Calculated properties

C4Cl4S3 [P-1] was studied in r2SCAN+D3(BJ), where its atomic volume equals 20.7 Å³ per atom. Experimentally, it has a volume of 21.18 Å³/atom (180 K, diffraction). Mg5Y [Cmmm] was studied in r2SCAN, where its atomic volume equals 24.3 Å³ per atom. Within PBEsol, Ca2Ir2Al [Immm] is found to have an atomic volume of 20.1 Å³ per atom. Within WC, Ti2MnRu3 [P4/mmm] is found to have an atomic volume of 13.8 Å³ per atom.